Simulation summary

formula, symmetry, system, method, remark, computed band gap [eV], experimental value
BaZnAsF, P4/nmm, -, HSE03, -, 0.87, -
Ir3Co, Cmmm, +2.25% equibiaxial strain in (001), TPSS, -, 0.00, -
3C-silicon carbide, F-43m, under 12 GPa, DFT (PBE), -, 1.31, "SiC (beta, F-43m) at ambient pressure: band gap = 2.4 eV"
Li4NCl, R-3m, "ε_biax = -3% in the (0001) plane, all other strains zero", DFT (PBEsol), -, 1.56, -
rock salt calcium selenide, -, -, GW (G0W0@LDA), -, 3.35, band gap = 3.85 eV
NiAs-type platinum monobismuthide, P63/mmc, -, DFT (PBEsol), -, 0.00, "band gap = 0 eV (B8_1, a metal, no gap)"
Pb3Ti2SiO9, P4/mmm, under 10 GPa, HSE06 hybrid DFT, -, 2.14, -
LiGaO2 (lithium gallate), P3m1, -, DFT (PBEsol), -, 0.83, "LiGaO2 (Pna21): optical gap = 5.6 eV (at an unstated temperature, on a sample made by ion exchange)"
SbCl3, -, sheet, DFT (PBE), -, 2.85, -
wurtzite zinc selenide, -, -, HSE06@PBE, -, 2.43, "band gap = 2.83 eV (wurtzite, 300 K, direct)"
Sc2InGaO6, R3, -, HSEsol, -, 5.32, -
GeSi2O6, C222, -, DFT (PBEsol), -, 4.41, -
Mg6S5Se, P3m1, -1% equibiaxial strain in (10-10), DFT (PBEsol), -, 2.66, -
rutile-type silica, -, under 4 GPa, PBE+D3, -, 5.62, "SiO2 (P42/mnm) at ambient pressure: optical gap = 8.75 eV (single crystal, 290 K, optical absorption threshold)"
La2FeBiO6, R-3, -, revPBE, not the ground state, 0.22, -
B2NP, P-4m2, -, DFT (PBEsol), -, 0.28, -
Zr3Se2S4, P-1, +1% equibiaxial strain in (001), HSE06@PBE, -, 1.66, -
TaWCo3Cu, R3m, -0.5% equibiaxial strain in (0001), DFT (PBEsol), -, 0.00, -
MnCoB2, Pmn21, +0.5% strain applied along the [100] axis, DFT (PBEsol), -, 0.00, -
HfZr2TiSe8, I-42m, -, HSE06 hybrid DFT, "doubtful: the step to a band edge, which was taken from another method's bands, may not hold here", 0.97, -
ZrSiC2, P-6m2, -, r2SCAN meta-GGA, -, 0.00, -
Li2CaSiO4 (lithium calcium silicate), P3121, +1.2% strain applied along the [0001] axis, HSE06@PBE, -, 6.63, -
Zn3InScO6, R3m, at the lattice parameters of Zn3InGaO6, DFT-LDA, -, 0.96, -
GaAlO3, R3m, -, DFT (PBE), -, 2.77, "GaAlO3 (alloy, R-3c): band gap = 6.45 eV (film, XPS energy-loss onset)"